{"formula": "MgZn3Te4", "sg": "I-42m, tetragonal", "case": "temperature: 300, mass of: Mg, mass: 65.4", "xc": "Boltzmann equation in r²SCAN, with Mg's mass set to 65.4", "r2SCAN Boltzmann-transport lattice thermal conductivity κ_lat at 300 K, averaged over x, y and z, with the mass of one element artificially changed [W m-1 K-1]": 11.74, "r2SCAN Boltzmann-transport lattice thermal conductivity κl along the best-conducting direction at 300 K after mass substitution on one element [W m-1 K-1]": 11.91, "lowest directional κL at 300 K (r2SCAN, phonon BTE, mass of one element altered) [W m-1 K-1]": 11.41, "κL,max/κL,min at 300 K (r²SCAN, BTE, mass of one element modified)": 1.04, "κ_lat (avg., isotopically pure, 300 K, r2SCAN-BTE, mass of one element modified) [W m-1 K-1]": 12.05, "average phonon linewidth-to-frequency ratio at 300 K from the r2SCAN Boltzmann transport equation with the mass of one element modified [%]": 1.03}
{"formula": "MgAl (201)", "sg": "P4/mmm, tetragonal", "xc": "r²SCAN+rVV10", "vacuum work function [eV]": 3.88}
{"formula": "BaHfN2", "sg": "P4/nmm", "xc": "r²SCAN", "G-modulus [GPa]": 45, "elastic modulus (E) [GPa]": 119}
{"formula": "Mg2CrNb2O8", "sg": "C2/c, monoclinic", "xc": "r²SCAN", "theoretical bandgap [eV]": 0.14}
{"formula": "normal spinel manganese gallate", "xc": "r²SCAN+U", "average sound velocity vm [km/s]": 3.89, "maximum speed of sound in any direction [km/s]": 7.41, "minimum sound velocity over all directions [km/s]": 2.78, "longitudinal acoustic impedance of the polycrystalline aggregate [MRayl]": 39.7, "Cahill minimum thermal conductivity κ_min at 300 K [W m-1 K-1]": 1.27}
{"formula": "InAlP2", "sg": "P-4m2, tetragonal", "xc": "ensemble Monte Carlo (on r²SCAN's valleys corrected by HSE06)", "electron drift velocity vd (E = 100 kV/cm, T = 600 K) [10⁷ cm/s]": 0.77}
{"formula": "Zr5As2Te4", "sg": "R-3m, rhombohedral", "xc": "the Boltzmann equation for a metal (on r²SCAN's electron-phonon coupling, with PBEsol's spin-orbit correction)", "conduction-electron mean free path at 300 K calculated with r2SCAN plus any correction for spin-orbit interaction [nm]": 4.6, "electron-phonon resistivity ρe-ph at T = 300 K [μΩ cm]": 136.09, "line resistivity at 8 nm linewidth and 300 K (square cross-section, r2SCAN with any spin-orbit coupling correction) [μΩ cm]": 129.5, "τ_Drude (300 K, r2SCAN, SOC-corrected where applicable) [fs]": 9.7, "resistivity anisotropy ρ_max/ρ_min (r2SCAN, with any spin-orbit correction)": 7.50, "lowest principal value of ρe-ph at 300 K from r2SCAN with any correction for spin-orbit interaction [μΩ cm]": 96.78}
{"formula": "zinc metasilicate ilmenite", "xc": "Boltzmann equation in r²SCAN", "coherence fraction κC/(κP + κC) at 300 K from r2SCAN BTE calculations [%]": 3.59, "lattice thermal conductivity anisotropy ratio κ_max/κ_min at 300 K (BTE, r2SCAN)": 1.72, "lattice contribution to the thermal conductivity along the least conducting axis at 300 K, calculated by solving the BTE with the r²SCAN functional [W m-1 K-1]": 8.47, "average frequency-normalised phonon broadening at 300 K at the r2SCAN level [%]": 1.4, "mean κ_lat at T = 300 K obtained by solving the phonon Boltzmann equation with r2SCAN force constants [W m-1 K-1]": 12.56}
{"formula": "cadmium diphosphide", "sg": "P-3m1, trigonal", "xc": "r²SCAN+D4", "formation energy from the elements [eV per atom]": 0.11}
{"formula": "Dion–Jacobson layered perovskite CsLaNb2O7", "measured": "volume 15.49 Å³/atom (296 K, diffraction)", "xc": "r²SCAN+rVV10", "V/N [Å^3/atom]": 15.5}
{"formula": "As3Se2", "sg": "R-3m, rhombohedral", "xc": "phonons alone in r²SCAN, at 300 K", "conduction-electron mean free path at 300 K calculated with r2SCAN plus any correction for spin-orbit interaction [nm]": 4.3, "intrinsic (phonon-limited) resistivity ρe-ph at T = 300 K (r²SCAN plus SOC correction, if any) [μΩ cm]": 68.53}
{"formula": "β-Ca3Al2N4", "measured": "volume 13.42 Å³/atom (293 K, diffraction)", "xc": "HSE", "V/N [Å^3/atom]": 13.2}
{"formula": "VMo4Si3", "sg": "I4/mcm", "xc": "r²SCAN", "formation energy from the elements [eV per atom]": -0.48}
{"formula": "Al2BiAs", "sg": "I-42d", "xc": "r²SCAN+rVV10", "κL along a at 300 K (BTE, r2SCAN) [W m-1 K-1]": 20.35, "lattice contribution to the thermal conductivity along b at 300 K (Boltzmann transport, r2SCAN meta-GGA) [W m-1 K-1]": 20.35, "κL along c at 300 K (r2SCAN-BTE) [W m-1 K-1]": 17.18, "phonon MFP at 50% of cumulative κL at 300 K from the Boltzmann transport equation with r2SCAN [nm]": 350.9, "isotopically pure average lattice thermal conductivity at 300 K (r2SCAN, BTE) [W m-1 K-1]": 19.30, "4ph scattering rate Γ_4ph normalised by the total rate for heat-carrying modes at 300 K (BTE with r2SCAN force constants) [%]": 10.7}
{"formula": "AgCuZnSiTe4", "sg": "I-4, tetragonal", "xc": "HSE", "theoretical minimum direct band gap [eV]": 1.60, "theoretical SOC-corrected band gap [eV]": 1.39}
{"formula": "KBa4Bi3O", "sg": "I4/mcm, tetragonal", "xc": "r²SCAN", "formation energy from the elements [eV per atom]": -1.48}
{"formula": "CdGaSbTe", "sg": "Pmn21", "case": "temperature: 300", "xc": "Boltzmann equation in r²SCAN+rVV10", "mean κ_lat at T = 300 K obtained by solving the phonon Boltzmann equation with r2SCAN force constants [W m-1 K-1]": 5.43, "lattice contribution to the thermal conductivity along the least conducting axis at 300 K, calculated by solving the BTE with the r²SCAN functional [W m-1 K-1]": 4.31, "lattice thermal conductivity anisotropy ratio κ_max/κ_min at 300 K (BTE, r2SCAN)": 1.58, "r2SCAN Boltzmann-equation mean phonon linewidth relative to frequency at 300 K [%]": 1.29, "coherence fraction κC/(κP + κC) at 300 K from r2SCAN BTE calculations [%]": 1.10}
{"formula": "Er2Hf2O7", "sg": "Fd-3m", "xc": "r²SCAN", "bulk modulus B0 [GPa]": 188}
{"formula": "Ba5OS4", "sg": "R-3m", "xc": "rev-vdW-DF2", "ρ_calc [g/cm^3]": 4.63, "energy above the lowest-energy combination of other phases [meV per atom]": 51}
{"formula": "Sc2SeS2", "sg": "Immm, orthorhombic", "xc": "Boltzmann equation in r²SCAN", "relative coherence contribution to the lattice thermal conductivity at 300 K (r2SCAN) [%]": 1.46, "lattice thermal conductivity anisotropy ratio κ_max/κ_min at 300 K (BTE, r2SCAN)": 1.68, "lattice contribution to the thermal conductivity along the least conducting axis at 300 K, calculated by solving the BTE with the r²SCAN functional [W m-1 K-1]": 7.47, "average frequency-normalised phonon broadening at 300 K at the r2SCAN level [%]": 1.3, "mean κ_lat at T = 300 K obtained by solving the phonon Boltzmann equation with r2SCAN force constants [W m-1 K-1]": 9.93}
{"formula": "CaMgS2", "sg": "R-3m, rhombohedral", "xc": "r²SCAN", "bulk modulus B0 [GPa]": 70}
{"formula": "Ti2Si (112)", "sg": "I4/mcm, tetragonal", "xc": "r²SCAN", "vacuum work function [eV]": 3.67}
{"formula": "Ga2SbP", "sg": "I-42d, tetragonal", "xc": "HSE", "theoretical minimum direct band gap [eV]": 1.61}
{"formula": "ZrTaOs", "sg": "Imma", "case": "(112) surface", "xc": "r²SCAN", "surface energy [J/m^2]": 2.76}
{"formula": "MgTeO4", "sg": "P2/c, monoclinic", "xc": "HSE", "theoretical bandgap [eV]": 3.65}
{"formula": "KCuScTe3", "sg": "Cmcm", "case": "(130) surface", "xc": "r²SCAN", "surface energy [J/m^2]": 0.32}
{"formula": "CaRh2O4", "sg": "Pnma, orthorhombic", "xc": "r²SCAN0", "net spin moment [μB/atom]": 0.00}
{"formula": "Mg2SnGeN4", "sg": "Pc, monoclinic", "xc": "r²SCAN", "bulk modulus B0 [GPa]": 146}
{"formula": "ZnMoO2", "sg": "C2/m", "case": "(301) surface", "xc": "r²SCAN", "surface energy [J/m^2]": 0.70}
{"formula": "barium", "sg": "Im-3m, cubic", "measured": "bulk modulus 10.3 GPa (bcc, 298 K, annealed)", "xc": "r²SCAN+rVV10", "bulk modulus B0 [GPa]": 9}
{"formula": "Ca3SnTe4", "sg": "R-3m, rhombohedral", "xc": "r²SCAN+rVV10", "G-modulus [GPa]": 27, "elastic modulus (E) [GPa]": 66}
{"formula": "ScW2 (210)", "sg": "Fd-3m, cubic", "xc": "r²SCAN", "vacuum work function [eV]": 3.62}